First-principles data

1. η-TiNi$_3$ [P6$_3$/mmc]: HSEsol cell parameter a 4.988 Å, c lattice constant 8.163 Å [expt.: a = 5.1, c = 8.31 Å (D0_24)]
2. Ag$_2$PdO$_2$ [Immm]: PBE+D3 cell parameter a 2.997 Å, cell parameter along the b axis 4.557 Å, c lattice constant 9.947 Å [expt.: a = 3.008, b = 4.555, c = 9.898 Å (diffraction, on the paper's own axes)]